{"compound": "Ag3TaTe2Se2", "space_group": "Cmm2", "method": "r²SCAN and r²SCAN+rVV10", "remark": "signs depend on the cell's orientation", "ions' part of the Pockels coefficient (r51) [pm/V]": -0.18, "ions' part of the Pockels coefficient (r33) [pm/V]": 0.49, "ions' part of the Pockels coefficient (r13) [pm/V]": -0.88, "ions' part of the Pockels coefficient (r42) [pm/V]": 0.29, "ions' part of the Pockels coefficient (r23) [pm/V]": 0.07}
{"compound": "SnO", "space_group": "Pca21", "method": "r²SCAN+rVV10 and r²SCAN", "remark": "signs depend on the cell's orientation", "piezoelectric strain coefficient (d15) [pC/N]": -1.6, "piezoelectric strain coefficient (d24) [pC/N]": -2.9, "piezoelectric strain coefficient (d31) [pC/N]": 3.0, "piezoelectric strain coefficient (d32) [pC/N]": -15.2, "piezoelectric strain coefficient (d33) [pC/N]": 22.0}
{"compound": "BaCa₂In₆O₁₂", "space_group": "P6̄", "method": "r2SCAN", "percent change of axes for 1 percent of volume (a)": 0.36, "percent change of axes for 1 percent of volume (c)": 0.28}
{"compound": "Ba₃MnSn₂O₉", "space_group": "P3̄m1", "system": "for T = 600 K", "method": "r²SCAN+U", "frequency below which heat is carried in 100 nm grains (50%) [cm-1]": 80, "frequency below which heat is carried in 100 nm grains (90%) [cm-1]": 244}
{"compound": "K2NiF4", "space_group": "I4/mmm", "method": "r²SCAN+U", "mean phonon frequency (K) [cm-1]": 135, "mean phonon frequency (Ni) [cm-1]": 243, "mean phonon frequency (F) [cm-1]": 254}
{"compound": "CaAg2TiS4", "space_group": "I-42m", "method": "r2SCAN", "highest polar longitudinal frequency [cm-1]": 450}
{"compound": "cubic zirconium(IV) nitride", "system": "nitrogen 1s core state, reference: TiN, in space group 225", "method": "r2SCAN", "binding energy from the valence band top [eV]": 395.30, "binding energy shift [eV]": -1.87, "initial state part of the shift [eV]": -2.10, "screening part of the shift [eV]": 0.23}
{"compound": "Na₂ZnPt₂O₆", "space_group": "C2/m", "method": "r2SCAN", "rms displacement along one axis at 298 K (Na) [Å]": 0.108, "rms displacement along one axis at 298 K (Zn) [Å]": 0.082, "rms displacement along one axis at 298 K (Pt) [Å]": 0.059, "rms displacement along one axis at 298 K (O) [Å]": 0.077}
{"compound": "LaYO₂Te", "space_group": "I4mm", "method": "r²SCAN + spin-orbit coupling", "undoped carriers of each sign (900 K) [per cm³]": 2.9e+15}
{"compound": "HoCu3Fe4O12", "space_group": "Im-3", "method": "r²SCAN+U", "volume [Å³ per atom]": 9.9, "lab value": "volume = 9.78 Å³/atom (300 K, diffraction)"}
{"compound": "monoclinic barium carbonate", "method": "r2SCAN", "energy of formation [eV per atom]": -2.44, "lab value": "BaCO3 (witherite, Pnma): formation enthalpy = -1216.3 kJ/mol (298 K)"}
{"compound": "PtVO₄", "space_group": "I4₁md", "method": "r2SCAN", "highest phonon frequency [cm-1]": 766, "mean phonon frequency [cm-1]": 416, "Debye temperature of the mean phonon frequency [K]": 797, "widest phonon gap [cm-1]": 22, "zero point energy [meV/atom]": 77.3, "isochoric specific heat at 298 K [J/(g K)]": 0.342}
{"compound": "2H-SiC", "space_group": "P63mc", "system": "at 600 K", "method": "r2SCAN", "lattice thermal conductivity [W/(m K)]": 170, "isotopically pure lattice thermal conductivity [W/(m K)]": 180, "lattice thermal conductivity in 100 nm grains [W/(m K)]": 70, "lattice thermal diffusivity [mm²/s]": 50, "isochoric heat capacity [MJ/(m³ K)]": 3.33, "heat capacity weighted anharmonic linewidth percent of frequency": 0.35}
{"compound": "AgZnPS4", "space_group": "I-4", "method": "r2SCAN", "percent change of axes for 1 percent of volume (a)": 0.44, "percent change of axes for 1 percent of volume (c)": 0.12}
{"compound": "ZnSnSbAs", "space_group": "Cc", "system": "holes", "method": "HSE06 + spin-orbit coupling", "highest power factor over relaxation time (with a coefficient of at least 100 microvolt per K, 300 K) [×10¹⁰ W/(m K² s)]": 3.1, "highest power factor over relaxation time (with a coefficient of at least 100 microvolt per K, 600 K) [×10¹⁰ W/(m K² s)]": 16, "highest power factor over relaxation time (with a coefficient of at least 100 microvolt per K, 900 K) [×10¹⁰ W/(m K² s)]": 35}
{"compound": "NaBa₃NbO₆", "space_group": "R3̄c", "system": "for T = 600 K", "method": "r2SCAN", "frequency below which heat is carried (50%) [cm-1]": 45, "frequency below which heat is carried (90%) [cm-1]": 153}